Simulation summary

Crystal, Space group, Case, Method, Computed bandgap energy [eV], experiment
C16H11BrO, "P21/c, no. 14", at p = 0.5 GPa, DD-PBE0+SOC, 3.61, -
LaNiO3, "R-3c, no. 167", "ε_[1-100] = +1.2%, uniaxial", HSE06, 0.00, "unstrained LaNiO3 (R-3c): band gap 0 eV (a metal, no gap)"